Calculated properties

Task: estimate the BEEF-vdW result for a slab cut parallel to the (010) plane of FeCoSi (about 7 Å thick).
Answer: work function Φ 5.1 eV

Q: What does PBEsol give for Li substituting for Ga in Zr2GaC (R3m) (1 in 7)?
A: The DOS near E_F (about ±0.4 eV) is 0.516 states/eV per atom.

Task: estimate the r2SCAN result for rhombohedral PdSnSe2 (#166).
Answer: DOS near E_F (about ±0.2 eV) 0.584 states/eV per atom and average electron speed at the Fermi level 6.841 10⁵ m/s

Q: What does LDA give for cubic Fe2Ir2O7 (#227) (remark: not the ground state)?
A: The calculated VBM–CBM gap is 0.0 eV.

Task: estimate the MACE-MPA-0 (machine-learned potential) result for the orthorhombic MnFe2Co2(001) surface (#69) (9.9 Å film).
Answer: surface energy σ 1.9 J m⁻²

Task: estimate the HSE06 result for a neutral Al vacancy (next to 5 Al, 5 Cu and 2 Ir) in MoIr4Cu3Al4 (C2) (36-atom cell).
Answer: DOS near E_F (about ±0.4 eV) 0.384 states/eV per atom

Task: estimate the r2SCAN result for monoclinic Li2MgZrSe2S2 (#10).
Answer: S-wave velocity of the polycrystalline material 2.990 km s⁻¹ and Debye characteristic temperature from elastic data 367.0 K

Q: What does r²SCAN+SOC give for the (10-10) surface of Sr3AuIn3Ge2 (P-62m) (19.6 Å film) (remark: doubtful: it includes the strain energy of another functional's geometry)?
A: The surface energy σ is 0.8 J m⁻².

Q: What does LDA give for Cd substituting for Mn (site 2 of 2) in CaMn2SnO6 (R3) (1 in 8) (remark: doubtful: it includes the strain energy of another functional's geometry)?
A: The ΔE_sub is 1.0 eV.

Experiment gives SrBiO3 (P21/c) a volume of 15.38 Å³/atom (diffraction).
Task: estimate the r2SCAN result for rhombohedral SrBiO3 (#148).
Answer: atomic volume 16 Å³ per atom

Q: What does PBEsol give for Al substituting for Ge (12-fold site) in Ta8Ge5 (R-3m) (1 in 10)?
A: The ΔE_sub is -0.2 eV.

Task: estimate the HSE06@PBE result for monoclinic TaNb3N4O4 (#8).
Answer: calculated VBM–CBM gap 3.1 eV

Q: What does PBEsol give for the (100) surface of Hf2Zr3C5 (C2/m) (14.2 Å film)?
A: The surface energy σ is 4.0 J m⁻².

Task: estimate the r²SCAN+rVV10 result for a substitutional iron impurity at the rhodium site in hexagonal WRh3 (#194) (1 in 18).
Answer: DOS near E_F (about ±0.4 eV) 0.636 states/eV per atom, spin polarization near the Fermi level 1.53 %, total magnetic moment per cell 2.094 Bohr magnetons and highest spin moment of any atom 2.502 Bohr magnetons

Q: What does HSE06 give for a substitutional sulfur impurity at the bromine site in a sheet of Sr2SeBr2 (1 in 14) (remark: doubtful)?
A: The IP is 7.3 eV.

Q: What does HSE06 give for monoclinic Be2Ge2P3Sb (#5)?
A: The atomic volume is 19 Å³ per atom.

Task: estimate the SevenNet-l3i5 (machine-learned potential) result for a neutral vacancy on the magnesium sublattice in monoclinic Sr3Mg2In9 (#12) (28-atom cell, from the pure elements).
Answer: defect formation energy 0.3 eV

Task: estimate the PBEsol result for cubic ordered AlSb0.25P0.75 (#215).
Answer: VRH shear modulus G 40.04 GPa, isotropic Young's modulus in the Voigt–Reuss–Hill (VRH) scheme 102.2 GPa, AlP–AlSb mixing energy (F-43m endmembers as reference) 59.32 meV atom⁻¹, Poisson's ratio (Voigt–Reuss–Hill average) 0.276, empirical Vickers hardness estimate 6.045 GPa and polycrystalline longitudinal elastic wave velocity v_l 6.585 km s⁻¹

As measured, undoped CuGaSe2 (chalcopyrite, I-42d) has a band gap of 1.7 eV (direct).
Task: estimate the HSE06 result for a substitutional titanium impurity at the copper site in chalcopyrite CuGaSe2 (#122) (1 in 8) (remark: doubtful: the moment doesn't fit the electron count, so bands are partly filled on this k-mesh).
Answer: calculated width of the largest electronic gap close to E_F 0.960 eV, calculated highest occupied to lowest unoccupied eigenvalue gap 0.000 eV, total magnetic moment per cell 2 Bohr magnetons and highest spin moment of any atom 1.582 Bohr magnetons

Q: What does r2SCAN give for the orthorhombic Ti2VSi2Ge(010) surface (#65) (12.8 Å film)?
A: The calculated VBM–CBM gap is 0.0 eV.

Q: What does r2SCAN give for a neutral Bi-on-Te antisite (site 3 of 3) in Sn4BiTe5 (R-3m) (30-atom cell)?
A: The average outward movement of the atoms coordinating the defect site is -0.022 Å and the displacement d_max of the most displaced host atom is 0.108 Å.

Q: What does LDA give for rhombohedral Hf3VTe8 (#166)?
A: The spin polarization near the Fermi level is 36.68 %.

Task: estimate the r2SCAN result for a neutral O interstitial in MgZn7O8 (C2/m) (48-atom cell, from the pure elements).
Answer: defect formation energy 1.9 eV

Q: What does DD-RSH-CAM give for triclinic GaSH (#1)?
A: The calculated width of the largest electronic gap close to E_F is 3.823 eV and the calculated highest occupied to lowest unoccupied eigenvalue gap is 3.823 eV.

Task: estimate the r2SCAN result for the monoclinic MgPb4Se5(010) surface (#12) (8.4 Å film).
Answer: surface energy σ 0.3 J m⁻²

Task: estimate the r2SCAN result for a two-dimensional crystal of monoclinic MnNi2S6 (#12) (1 layer) (remark: doubtful: it includes the strain energy of another functional's geometry).
Answer: E_f -0.5 eV atom⁻¹

Q: What does PBEsol give for the hexagonal Y3PdIn2Al3(10-10) surface (#189) (12.3 Å film)?
A: The work function Φ is 3.5 eV.

Task: estimate the r2SCAN result for a neutral vacancy on the tellurium sublattice (8-fold site) in monoclinic Ni6AlTe2 (#8) (36-atom cell, from the pure elements).
Answer: defect formation energy 2.4 eV

Task: estimate the PBEsol result for the beta-TiCu3(100) surface (8.5 Å film).
Answer: DOS near E_F (about ±0.2 eV) 0.799 states/eV per atom

In experiments on GaTe0.5Se0.5 (alloy, monoclinic, C2/m), the band gap is 1.8 eV (nanostructure, photoluminescence).
Q: What does evGW0@r²SCAN give for hexagonal ordered GaTe0.5Se0.5 (#186)?
A: The calculated direct band gap is 1.635 eV.

Q: What does r2SCAN give for a neutral H interstitial in Ba2CoSi2O7 (C2/c) (24-atom cell)?
A: The calculated width of the largest electronic gap close to E_F is 0.642 eV and the calculated highest occupied to lowest unoccupied eigenvalue gap is 0.642 eV.

Q: What does HSE06 give for a substitutional gold impurity at the zinc site (9-fold site) in monoclinic Y2PtZn5 (#11) (1 in 20)?
A: The ΔE_sub is -0.5 eV.